TaSiAs [P4/nmm] (pH: 7) was studied in a Pourbaix diagram (r2SCAN, with tabulated energies of ions and oxides), where its Pourbaix decomposition energy at pH 7 and 0 V equals 2.14 eV/atom, its proportion of atoms other than O and H forming aqueous or gaseous species at 0 V and pH 7 equals 33 % and its V(O-containing solid products)/V(parent) at pH 7, E = 0 V equals 0.9.

YMg4Pd [Pmma] (pH: 7) was studied in a Pourbaix diagram (r2SCAN, with tabulated energies of ions and oxides), where its Pourbaix decomposition energy at pH 7 and 0 V equals 3.51 eV/atom, its proportion of atoms other than O and H forming aqueous or gaseous species at 0 V and pH 7 equals 83 % and its V(O-containing solid products)/V(parent) at pH 7, E = 0 V equals 0.0.

LiGdCu4 [F-43m] (pH: 7) was studied in a Pourbaix diagram (r2SCAN, with tabulated energies of ions and oxides), where its Pourbaix decomposition energy at pH 7 and 0 V equals 1.34 eV/atom, its proportion of atoms other than O and H forming aqueous or gaseous species at 0 V and pH 7 equals 33 % and its V(O-containing solid products)/V(parent) at pH 7, E = 0 V equals 0.0.